1. hexagonal Cu3Ti [No. 194]: LDA near-Fermi-level density of states (DOS, window half-width ≈ 0.2 eV) 0.993 states/eV per atom
2. delafossite CuGaO2 [No. 166], +1.6% strain applied along the [0001] axis: MACE-MPA-0 (machine-learned potential) volume 12 Å³ per atom [expt.: unstrained CuGaO2 (R-3m): volume 11.32 Å³/atom (diffraction)]
3. Ga5AlN2P4 [P3m1]: HISS calculated minimum direct energy gap 0.342 eV, hole effective mass (harmonic mean over directions) 0.302 m0
4. rhombohedral I6K2TlY [No. 146]: PBEsol calculated minimum direct energy gap 2.987 eV
5. In2Al2Sb3As [P-4m2]: PBEsol transverse elastic wave velocity in the polycrystal 2.290 km/s, Debye temperature from elastic constants 244.2 K
6. orthorhombic Ca2Pt2Sn [No. 71]: PET-MAD-S 1.6 (machine-learned potential) ΔE_f -1.0 eV per atom
7. monoclinic ordered MgSn0.5Ge0.5AsP [No. 5]: SCAN+rVV10 volume 25 Å³ per atom
8. trigonal Al2As3B4Sb3 [No. 156]: r2SCAN volume 19 Å³ per atom